First-principles data

* tetragonal WMoO6 (No. 99), -1% (001) biaxial strain: PET-MAD-S 1.6 (machine-learned potential) (remark: without LO-TO splitting) top optical phonon 1023 cm⁻¹
* rhombohedral MgZnSn2O6 (No. 146): MACE-MPA-0 (machine-learned potential) (remark: without LO-TO splitting) top optical phonon 596 cm⁻¹
* monoclinic Sr2CP2Cl2 (No. 12): DFT-LDA (remark: without LO-TO splitting) top optical phonon 1307 cm⁻¹
* 1T-TiS2 (No. 164), +2% equibiaxial strain in (0001), other strain components zero: rev-vdW-DF2 (remark: without LO-TO splitting) top optical phonon 353 cm⁻¹
* monoclinic YGa2N3 (No. 11): PET-OMat-S (machine-learned potential) (remark: without LO-TO splitting) top optical phonon 713 cm⁻¹
* orthorhombic Y3LiAg2Mg3 (No. 38): PET-OMAD-S (machine-learned potential) (remark: without LO-TO splitting) top optical phonon 322 cm⁻¹
* half-Heusler YPtSb, -1% (001) biaxial strain: DFT (PBEsol) (remark: without LO-TO splitting) top optical phonon 192 cm⁻¹
* trigonal AgCuAl (No. 156): PET-OMat-S (machine-learned potential) (remark: without LO-TO splitting) top optical phonon 309 cm⁻¹
* In4GaAlP6 (P3m1): PET-MAD-S 1.6 (machine-learned potential) (remark: without LO-TO splitting) top optical phonon 442 cm⁻¹
* monoclinic Zr3Si3N8 (No. 6): MACE-MPA-0 (machine-learned potential) (remark: without LO-TO splitting) top optical phonon 757 cm⁻¹
* tetragonal InAlP2 (No. 115): GFN1-xTB (tight binding) (remark: without LO-TO splitting) top optical phonon 368 cm⁻¹
* cubic KSc3VP4 (No. 215): PET-OMat-S (machine-learned potential) (remark: without LO-TO splitting) top optical phonon 377 cm⁻¹
* orthorhombic K2Au2GeSe4 (No. 70): DFT (PBE) (remark: without LO-TO splitting) top optical phonon 269 cm⁻¹
* 1T-HfS2 (No. 164), shear strain of +1.5% between the [1-100] and [0001] directions: PBE+D3(BJ) (remark: without LO-TO splitting) top optical phonon 333 cm⁻¹ [expt.: unstrained HfS2 (P-3m1): highest zone-centre phonon 336 cm⁻¹ (single crystal, Raman scattering)]
* fluorite-type SnO2 (Fm-3m): MACE-MPA-0 (machine-learned potential) (remark: without LO-TO splitting) top optical phonon 529 cm⁻¹ [expt.: SnO2 (rutile, P42/mnm): highest zone-centre phonon 779.5 cm⁻¹ (powder, 80 K, Raman spectroscopy)]
* hexagonal Sb2AlP3 (No. 187): MACE-MPA-0 (machine-learned potential) (remark: without LO-TO splitting) top optical phonon 303 cm⁻¹
* orthorhombic Ge3C (No. 31): DFT (PBE) (remark: without LO-TO splitting) top optical phonon 606 cm⁻¹
* SnZnSSe, sheet, on the lattice of SnCdSSe: PET-MAD-S 1.6 (machine-learned potential) (remark: doubtful: it relaxed to a cell whose proportions differ from the given one's by over 8%; without LO-TO splitting) top optical phonon 297 cm⁻¹
* ZrS2, two-dimensional crystal: r2SCAN meta-GGA (remark: without LO-TO splitting) top optical phonon 347 cm⁻¹
* monoclinic SiGe5P8 (No. 6): MACE-MPA-0 (machine-learned potential) (remark: without LO-TO splitting) top optical phonon 452 cm⁻¹
* CdI2, sheet: MACE-MPA-0 (machine-learned potential) (remark: without LO-TO splitting) top optical phonon 133 cm⁻¹
* orthorhombic ZnHgSTe (No. 25), shear strain of +1.5% between the [100] and [001] directions: DFT (PBEsol) (remark: without LO-TO splitting) top optical phonon 242 cm⁻¹
* trigonal ScGaN2 (No. 156), using the InGaN2 cell parameters: DFT (PBEsol) (remark: without LO-TO splitting) top optical phonon 587 cm⁻¹
* orthorhombic In2GaSb3 (No. 44): r2SCAN meta-GGA (remark: without LO-TO splitting) top optical phonon 208 cm⁻¹
* orthorhombic Ga3AlAs4 (No. 38), shear strain of +2.25% between the [100] and [010] directions: MACE-MPA-0 (machine-learned potential) (remark: without LO-TO splitting) top optical phonon 332 cm⁻¹
* trigonal WZrS3Se (No. 156): GFN1-xTB (tight binding) (remark: doubtful: it relaxed to a cell whose proportions differ from the given one's by over 8%; without LO-TO splitting) top optical phonon 379 cm⁻¹
* trigonal CaMg2AsBi (No. 156): PET-OMat-S+D3(BJ) (machine-learned potential) (remark: without LO-TO splitting) top optical phonon 264 cm⁻¹
* monoclinic PtPd2CoSi4 (No. 6): MACE-MPA-0 (machine-learned potential) (remark: without LO-TO splitting) top optical phonon 374 cm⁻¹
* rhombohedral KAsF6 (No. 148): DFT (PBE) (remark: without LO-TO splitting) top optical phonon 641 cm⁻¹ [expt.: highest zone-centre phonon 703 cm⁻¹ (powder, infrared absorption)]
* orthorhombic GeSiO4 (No. 20), ε_[001] = +1%, uniaxial: DFT (PBEsol) (remark: without LO-TO splitting) top optical phonon 1097 cm⁻¹
* trigonal VNbCN (No. 156): PET-OMat-S (machine-learned potential) (remark: without LO-TO splitting) top optical phonon 694 cm⁻¹
* rhombohedral PtSTe (No. 160): optB88-vdW (remark: without LO-TO splitting) top optical phonon 229 cm⁻¹